Calculated properties

| Formula | Symmetry | Case | Method | Remark | Result | experiment |
|---|---|---|---|---|---|---|
| CuH2O5Se | P-1, no. 2 | P at the O position (site 5 of 5), on 1 of 20 sublattice sites | DFT (r2SCAN) | - | total magnetic moment per cell 5 μB; largest local spin magnetic moment μ_spin 0.754 μB | - |
| CdPb2Te3(10-10) slab | P-3m1, no. 164 | 11.6 Å thin film | N12-SX | - | EA 3.83 eV | - |
| AlAs2In2Sb(1 0 0) slab | I-4m2, no. 119 | 6.5 Å thin film | HISS+SOC | - | calculated minimum direct band gap 1.209 eV | - |
| Co3Fe6Ni3Pt2 | Amm2, no. 38 | - | SevenNet-0 (machine-learned potential) | doubtful: it relaxed to a cell whose proportions differ from the given one's by over 8% | volume per atom 12.0 A^3/atom | - |
| SrCaMgAsSb | Cmc21 | (100) surface, 9.0 Å film | HISS | doubtful: it includes the strain energy of another functional's geometry | surface formation energy 0.87 J/m² | - |
| InLa6Pb2 | P-62m, no. 189 | - | MS-B86bl | - | calculated band-gap energy 0.00 eV | - |
| CGe3Si4 | I-42m, no. 121 | B at the C position, on 1 of 8 sublattice sites | DFT (r2SCAN) | - | calculated widest gap in the density of states around EF 0.430 eV; calculated energy gap between occupied and unoccupied states 0.000 eV | - |
| niobium tetratelluride | C2/c, no. 15 | Ca at the Nb position, on 1 of 6 sublattice sites | DFT (r2SCAN) | doubtful | substitution energy E_sub -0.80 eV | - |
| AgNbO7Se2 | Cmcm, no. 63 | - | HSE06+D3(BJ) | - | calculated widest gap in the density of states around EF 2.909 eV; calculated energy gap between occupied and unoccupied states 2.909 eV | band gap = 3.12 eV (powder, 295 K, diffuse reflectance) |
| LuO4P4Y3Zn4 | Pm, no. 6 | - | DFT (r2SCAN) | - | volume per atom 16.3 A^3/atom | - |
| Mo4TaW3 | Immm, no. 71 | - | r2SCAN+SOC | doubtful: it includes the strain energy of another functional's geometry | formation energy per atom -0.05 eV per atom | - |
| HfS6Zr3 | C2/m, no. 12 | - | hybrid DFT (HSE06) | - | calculated band-gap energy 0.00 eV | - |
| inverse Heusler CoFe2Ge(1 1 0) slab | - | 6.0 Å thin film | DFT (PBEsol) | - | surface formation energy 2.20 J/m² | - |
| hexagonal GePd2 | - | Pb at the Pd position (11-fold site), dopant: Pb, 16.7% | r2SCAN+SOC | - | density of electronic states g(E) within roughly 0.4 eV on either side of the Fermi level 0.353 states/eV per atom | - |
| AgPdZr4 | P4/mmm, no. 123 | - | DFT (r2SCAN) | - | density of electronic states g(E) within roughly 0.2 eV on either side of the Fermi level 0.494 states/eV per atom | - |
| Co2Hf5Sb | Fmmm, no. 69 | Sc at the Hf position (3-fold site), on 1 of 20 sublattice sites | hybrid DFT (HSE06) | doubtful: it includes the strain energy of another functional's geometry | substitution energy E_sub -0.13 eV | - |
| GaIn3N5Sc(11-20) slab | R3m, no. 160 | 6.9 Å thin film | hybrid DFT (HSE06) | - | mean nearest-neighbour distance 2.011 Å; z_max − z_min of the slab's atomic positions 5.431 Å; separation of the closest pair of atoms 1.853 Å | - |
| NiHfAs2 | P4/nmm | - | r2SCAN+rVV10 | - | volume per atom 15.8 A^3/atom | - |
| AlCa2Ga3 | Cm, no. 8 | - | PET-OMAD-S (machine-learned potential) | - | GH 32.34 GPa; polycrystalline Young's modulus (Hill) 80.20 GPa; Poisson's ratio νH in the Hill approximation 0.240; longitudinal wave velocity of the polycrystalline aggregate 4.729 km s⁻¹; transverse elastic wave velocity in the polycrystal 2.767 km s⁻¹; θD^el 332.6 K | - |
| FeLaSi2 | R-3m, no. 166 | - | DFT (r2SCAN) | - | calculated band-gap energy 0.00 eV | - |
| AlPSiS | - | neutral Si-on-Al antisite in a sheet, 48-atom cell | GAM | doubtful | WF 4.01 eV | - |
| GeSi3TiZr(1 0 0) slab | C2, no. 5 | 8.7 Å thin film | WC | - | density of electronic states g(E) within roughly 0.2 eV on either side of the Fermi level 0.487 states/eV per atom | - |
| Ge2Zn2Zr(0 0 1) slab | Cmcm, no. 63 | 7.6 Å thin film | HISS | - | density of electronic states g(E) within roughly 0.2 eV on either side of the Fermi level 0.313 states/eV per atom | - |
| GeSe3Sn | P-31m, no. 162 | Bi at the Sn position, on 1 of 6 sublattice sites | DFT (r2SCAN) | doubtful: the cells may differ in a second way, such as a distortion that only some of them made, so their differences needn't come from the stated change | density of electronic states g(E) within roughly 0.4 eV on either side of the Fermi level 0.274 states/eV per atom | - |
| T′-La2CuO4 | I4/mmm | Sb substituting for Cu, 1 in 5 | WC | doubtful: it includes the strain energy of another functional's geometry | substitution energy E_sub -0.51 eV | - |
| PdCu8 | I4/mmm | (100) surface, 7.6 Å film | hybrid DFT (HSE06) | - | calculated band-gap energy 0.00 eV | - |
| AuIn4Rh | - | slab model of the (101) surface, ~7 Å thick ({111} of the parent cubic lattice), outermost In replaced by Tl | DFT (PBEsol) | - | WF 4.02 eV | - |
| Al2GaRhSc3Sn2(0 1 0) slab | Amm2, no. 38 | 6.0 Å thin film | r2SCAN+rVV10 | doubtful | density of electronic states g(E) within roughly 0.2 eV on either side of the Fermi level 0.582 states/eV per atom | - |
| Ca2N2Sr | P-3m1, no. 164 | - | DD-r2SCANH | - | calculated widest gap in the density of states around EF 3.198 eV; calculated energy gap between occupied and unoccupied states 3.198 eV | - |
| Cd2HgSe2Te | Cm, no. 8 | - | MS-B86bl | - | calculated energy gap between occupied and unoccupied states 0.149 eV | - |
| B2 ScIr | Pm-3m | neutral Sc-on-Ir antisite, 32-atom cell | hybrid DFT (HSE06) | - | calculated energy gap between occupied and unoccupied states 0.000 eV; total magnetic moment per cell 0.000 μB; largest local spin magnetic moment μ_spin 0.000 μB | - |
| In2Ga5PAs6 | Cm | Ge substituting for As (site 1 of 6), 1 in 18 | DFT (r2SCAN) | - | calculated energy gap between occupied and unoccupied states 0.000 eV | - |